- rhombohedral HgInAsSe in R3m: r2SCAN V/N 29.0 A^3/atom
- tetragonal ordered MgSe₀.₅S₀.₅ in P-4m2: r2SCAN V/N 24.4 A^3/atom
- monoclinic Ba₈CdSn₇O₁₆ in Cm: r²SCANh V/N 20.2 A^3/atom
- Cu2Al3 in P-3m1: r2SCAN V/N 14.5 A^3/atom
- orthorhombic AlGe in Pnnm: r2SCAN V/N 21.4 A^3/atom
- tetragonal Ni₄Pt₅ in I4/mmm: r2SCAN V/N 13.6 A^3/atom
- orthorhombic FeCoP in Pnma: r2SCAN V/N 10.8 A^3/atom
- tetragonal BaAg₂O₂ in I4₁/amd: r2SCAN V/N 18.6 A^3/atom
- scheelite-type rubidium periodate: r2SCAN V/N 19.0 A^3/atom; vs experimental value: volume 19.04 Å³/atom (diffraction)
- cubic Rh₇In in Fm-3m: r2SCAN V/N 14.3 A^3/atom
- orthorhombic Zr₃N₂ in Immm, nonmagnetic calculation: r2SCAN V/N 14.7 A^3/atom
- tetragonal CuFe(NO)(CN)₅ in I4mm: r²SCAN+rVV10 V/N 19.3 A^3/atom